{"compound": "Ga3AlO6", "space_group": "Cm", "method": "GGA-PBE", "m_e* [m_0]": 0.26}
{"compound": "HfSiGe2", "space_group": "P3m1", "method": "MACE-MPA-0 (machine-learned potential)", "remark": "without LO-TO splitting", "top zone-centre optical mode [cm-1]": 348}
{"compound": "AuCoNbY", "space_group": "No. 38", "system": "-1.5% uniaxial strain along [001]", "method": "GGA-PBEsol", "volume [A^3/atom]": 18}
{"compound": "BeLa3PS4", "space_group": "No. 215", "system": "+2% biaxial strain in the (001) plane", "method": "GGA-PBEsol", "calculated lowest direct bandgap [eV]": 1.407}
{"compound": "GaAlP2", "space_group": "P-4m2", "method": "GFN1-xTB (tight binding)", "minimum optical phonon frequency ω_min at the Γ point (imaginary modes negative) [cm-1]": 105.9}
{"compound": "zinc-blende GaP", "space_group": "F-43m", "experiment": "shear modulus = 55.3 GPa (isotropic average of measured elastic constants), Young's modulus = 142 GPa, C11 = 140.5 GPa (298 K), C12 = 62 GPa (cubic), C44 = 70.33 GPa (single crystal, 300 K)", "method": "r²SCAN", "Voigt–Reuss–Hill shear modulus [GPa]": 59.25, "VRH Young's modulus [GPa]": 145.2, "elastic modulus C11 [GPa]": 143.0, "elastic modulus C12 [GPa]": 60.46, "elastic modulus C44 [GPa]": 75.50}
{"compound": "As2Mn2Sr", "space_group": "No. 164", "system": "on the lattice of SrMn2P2", "experiment": "unstrained As2Mn2Sr (trigonal CaAl2Si2-type, P-3m1): ordered moment = 3.6 μB (for Mn, neutron diffraction)", "method": "rev-vdW-DF2", "mean density of states in a window of roughly ±0.2 eV centred on E_F [states/eV per atom]": 0.679, "spin polarization near E_F [%]": 25.33, "maximum local spin moment [Bohr magnetons]": 1.912}
{"compound": "S3SeW2", "space_group": "No. 156", "system": "+1% biaxial strain in the (0001) plane, other dimensions held", "method": "PBE+D3(BJ)", "E_strain [meV/atom]": 3.167, "direction-averaged in-plane stress σ_ip (positive for tension) [GPa]": 2.763}
{"compound": "TaZr", "space_group": "No. 65", "method": "GGA-PBE", "remark": "without LO-TO splitting", "top zone-centre optical mode [cm-1]": 124}
{"compound": "BaCFeO2", "space_group": "No. 123", "method": "GGA-PBE", "magnetic moment per atom [μB/atom]": 0.3}
{"compound": "HfSi4Ta3", "space_group": "No. 6", "method": "MACE-MPA-0 (machine-learned potential)", "remark": "without LO-TO splitting", "top zone-centre optical mode [cm-1]": 424}
{"compound": "Ba2BiTaS6", "space_group": "Fm-3m", "method": "DFT-LDA", "calculated lowest direct bandgap [eV]": 0.982}
{"compound": "GeNi8Si7", "space_group": "No. 8", "system": "+0.8% biaxial strain in the (001) plane", "method": "PET-OMAD-S (machine-learned potential)", "volume [A^3/atom]": 12}
{"compound": "Co7Mn", "space_group": "No. 123", "method": "PET-OMat-S (machine-learned potential)", "bulk modulus K [GPa]": 118}
{"compound": "Ba2O6PbZr", "space_group": "No. 123", "method": "GGA-PBEsol", "remark": "doubtful", "harmonic mean of the directional hole effective masses [m_0]": 0.839}
{"compound": "Ga2AlPSb2", "space_group": "P3m1", "system": "+1.5% biaxial strain in the (0001) plane", "method": "r2SCAN+rVV10", "mean density of states in a window of roughly ±0.2 eV centred on E_F [states/eV per atom]": 0.035}
{"compound": "AsO4P", "space_group": "No. 62", "system": "-3% biaxial strain in the (100) plane, other dimensions held", "method": "r2SCAN+D3(BJ)", "E_strain [meV/atom]": 15.19, "direction-averaged in-plane stress σ_ip (positive for tension) [GPa]": -6.405}
{"compound": "face-centered cubic Mg", "experiment": "Mg (P63/mmc): volume = 23.79 Å³/atom (diffraction)", "method": "PET-OMat-S (machine-learned potential)", "volume [A^3/atom]": 23}
{"compound": "N2VZr", "space_group": "No. 123", "system": "+2.25% uniaxial strain along [110], other dimensions held", "method": "GGA-PBEsol", "calculated bandgap [eV]": 0.0}
{"compound": "CdO2Sn", "space_group": "No. 99", "system": "at 2 GPa", "method": "r2SCAN+D3(BJ)", "cell parameter a [Å]": 3.861, "c-axis length [Å]": 4.259, "density ρ [g/cm3]": 6.883, "average nearest-neighbour interatomic distance [Å]": 2.175, "minimum distance from Sn to its nearest neighbors [Å]": 2.155, "maximum distance from Sn to its first-shell neighbors [Å]": 2.155}
{"compound": "CdPbSTe", "space_group": "No. 123", "system": "at 2 GPa", "method": "revPBE", "mean density of states in a window of roughly ±0.2 eV centred on E_F [states/eV per atom]": 0.138}
{"compound": "Cr2KNaSe4", "space_group": "No. 12", "system": "spins ferromagnetic", "method": "SCAN", "calculated bandgap [eV]": 1.2}
{"compound": "Si3Sn", "space_group": "No. 51", "method": "GGA-PBE", "volume [A^3/atom]": 24}
{"compound": "B2 RuGa", "space_group": "Pm-3m", "method": "WC", "mean density of states in a window of roughly ±0.2 eV centred on E_F [states/eV per atom]": 0.871, "average v_F [10⁵ m/s]": 4.919}
{"compound": "wolframite-type NbO4Sc", "space_group": "No. 13", "method": "MACE-MPA-0 (machine-learned potential)", "formation energy from the elements [eV per atom]": -3.2}
{"compound": "Ti2Te3", "space_group": "P-31c", "system": "+1.6% uniaxial strain along [0001]", "method": "r2SCAN+rVV10", "mean density of states in a window of roughly ±0.4 eV centred on E_F [states/eV per atom]": 0.751}
{"compound": "AlBi2FeO6", "space_group": "No. 12", "method": "r²SCAN", "remark": "doubtful: it includes the strain energy of another functional's geometry", "formation energy from the elements [eV per atom]": -1.8}
{"compound": "Al2GaMn2Pb", "space_group": "No. 99", "system": "on the lattice of Mn2GaAl2Ge", "method": "GGA-PBE", "average nearest-neighbour interatomic distance [Å]": 2.515, "mean Pb-site bond distance (CN = 9) [Å]": 2.718}
{"compound": "4H-Ag", "space_group": "No. 194", "experiment": "Ag (Fm-3m): bulk modulus = 105 GPa", "method": "GGA-PBEsol", "bulk modulus K [GPa]": 118}
{"compound": "MoS4W", "space_group": "No. 187", "system": "-0.5% biaxial strain in the (0001) plane", "experiment": "unstrained MoS4W (alloy, P63/mmc): band gap = 1.4 eV (photoluminescence at ambient conditions)", "method": "r²SCAN", "calculated bandgap [eV]": 0.9}
{"compound": "C4Si3Ta", "space_group": "No. 156", "method": "SevenNet-0 (machine-learned potential)", "remark": "without LO-TO splitting", "top zone-centre optical mode [cm-1]": 819}
{"compound": "NbSi6TiV", "space_group": "No. 3", "method": "SevenNet-l3i5 (machine-learned potential)", "volume [A^3/atom]": 14}